KGeSb (P3m1)
functional: r2SCAN
effective mass of electrons: 0.09 m0

PdV5 (Cmmm), -2.25% strain applied along the [001] axis
functional: HSE06
remark: without LO-TO splitting
highest phonon wavenumber at q = 0 (without LO–TO splitting): 306 cm⁻¹

CaSiN2 (I-42d)
functional: PET-OMat-S+D3(BJ) (machine-learned potential)
ΔE_f: -1.44 eV per atom

AlV2C MAX phase, biaxial ε_∥ = -1.5%, (10-10) plane
functional: LDA
calculated band gap: 0.00 eV
lab value: unstrained AlV2C (MAX phase, P63/mmc): band gap 0 eV (a metal, no gap)

GaSb (R-3m)
functional: HSE06
remark: doubtful: it includes the strain energy of another functional's geometry
ΔE_f: -0.16 eV per atom
lab value: GaSb (F-43m): formation enthalpy -41.9 kJ/mol, or -0.217 eV per atom

Zn2AgTa (P4mm)
functional: PBEsol
lowest optical-branch frequency at the BZ center (negative for an imaginary mode): 97.74 cm⁻¹
phonon-limited in-plane resistivity ρ_ab at room temperature: 9.280 micro-ohm cm
phonon-limited resistivity along the c axis at room temperature: 15.90 micro-ohm cm
e-ph coupling constant: 0.242
mean free path l_e of conduction electrons at room temperature: 13.24 nm

SnCaF6 (P312), under an applied pressure of 4 GPa
functional: PBEsol
remark: without LO-TO splitting
highest phonon wavenumber at q = 0 (without LO–TO splitting): 595 cm⁻¹

CsAgSeF6 (P312)
functional: r2SCAN
remark: doubtful
effective mass of electrons: 1.53 m0

CuFr5O2S (P4/mmm)
functional: PBEsol
bulk elastic modulus: 22 GPa

VMgI4 (R-3m)
functional: optB88-vdW+U
highest spin moment of any atom: 2.734 μB

Ca3W2N6 (I4/mmm), -3.6% biaxial strain in the (001) plane, other dimensions held
functional: HSE06
DOS near E_F (about ±0.4 eV): 0.053 states/eV per atom
strain energy: 50.34 meV atom⁻¹
avg. in-plane stress (+ = tension): -17.93 GPa

PtGeTe (Pmn2_1)
functional: PBEsol
room-temperature resistivity: 20.7 micro-ohm cm

Zn2CdTe3 (Cc)
functional: DD-PBE0
calculated band gap: 1.78 eV

Nb2Ti2CN3 (P4mm)
functional: PBEsol
V/N: 10.1 Å³ per atom

SrMo2Si2C (P4/mmm)
functional: rVV10
DOS near E_F (about ±0.2 eV): 0.516 states/eV per atom

InK2RbCl4 (P2/m)
functional: r²SCAN+rVV10
V/N: 31.8 Å³ per atom